First-principles data

Calculations on Sc$_{2}$InGaO$_{6}$ (No. 146) (+0.5% isotropic strain within the (0001) plane) with r2SCAN+rVV10 yield a calculated VBM–CBM gap of 3.82 eV.

Calculations on NaAgB$_{2}$Se$_{4}$ (No. 97) with HSE06@PBE yield a calculated VBM–CBM gap of 1.58 eV.

Calculations on InI (No. 63) with SCAN yield a calculated VBM–CBM gap of 1.61 eV.

Calculations on ordered AlP$_{0.6}$As$_{0.4}$ (No. 160) ((0001) biaxial strain, ε$_{∥}$ = +4.5%, ε$_{⊥}$ = 0) with PBE+D3(BJ) yield a calculated VBM–CBM gap of 1.52 eV.

With HSE06@PBE, we obtain for natroxalate (NaCO₂) (-0.5% uniaxial strain along [010]) a calculated VBM–CBM gap of 5.25 eV.

With r2SCAN, we obtain for HfTiSiGeO$_{8}$ (No. 44) a calculated VBM–CBM gap of 1.95 eV.

With optB88-vdW, we obtain for HfSi2O6 (C222) a calculated VBM–CBM gap of 4.93 eV.

With LDA, we obtain for tetragonal SiS2 (I-42d) a calculated VBM–CBM gap of 2.69 eV.

With PBE, we obtain for PbHg$_{2}$ZnTe$_{4}$ (No. 25) (remark: doubtful: the gap is so narrow that the bands may be crossed or inverted) a calculated VBM–CBM gap of 0.12 eV.

With HSE03, we obtain for ordered NbAs$_{0.25}$P$_{0.75}$ (No. 9) (Cc site ordering, fraction of unlike pairs = 38%) (remark: doubtful: the step to a band edge, which was taken from another method's bands, may not hold here) a calculated VBM–CBM gap of 0.00 eV.

With PBEsol, we obtain for alpha-NiS (P63/mmc) (+1% biaxial strain in the (0001) plane) a calculated VBM–CBM gap of 0.00 eV. As measured, unstrained NiS (hexagonal NiAs-type, low-temperature phase, P63/mmc) has a band gap of 0.15 eV (single crystal, optical reflectivity).

With HSE06@PBE, we obtain for Ge$_{2}$SiN$_{4}$ (No. 11) a calculated VBM–CBM gap of 4.62 eV.

With HSE06, we obtain for CdI2-type HfSe$_{2}$ ((0001) biaxial strain, ε$_{∥}$ = +3%, ε$_{⊥}$ = 0) a calculated VBM–CBM gap of 1.11 eV. Experiment gives unstrained HfSe2 (P-3m1) a band gap of 1.1 eV.

With HSE06@PBE, we obtain for cubic CsSnCl$_{3}$ a calculated VBM–CBM gap of 1.32 eV. Experimentally, it has a band gap of 2.83 eV (cubic perovskite, powder, 300 K, UV-visible diffuse reflectance).

With PBEsol, we obtain for Ni$_{3}$Pt (No. 187) a calculated VBM–CBM gap of 0.00 eV.

Calculations on SrBr$_{2}$ (No. 136) with PBE yield a calculated VBM–CBM gap of 4.44 eV.